{"compound": "In2Zn2O5", "space_group": "R3m", "method": "r2SCAN meta-GGA", "computed largest gap near EF [eV]": 1.306, "computed HOMO-LUMO energy gap ΔEHL [eV]": 1.306, "measured": "In2Zn2O5 (phase not stated): band gap = 2.9 eV (3.6e+20 carriers per cm³)"}
{"compound": "(010)-oriented wolframite-type MoMgO4 surface", "system": "11.4 Å film", "method": "HSE06 hybrid DFT", "computed E_gap [eV]": 4.3, "measured": "bulk MoMgO4 (C2/m): band gap = 4.97 eV (single crystal, optical absorption edge)"}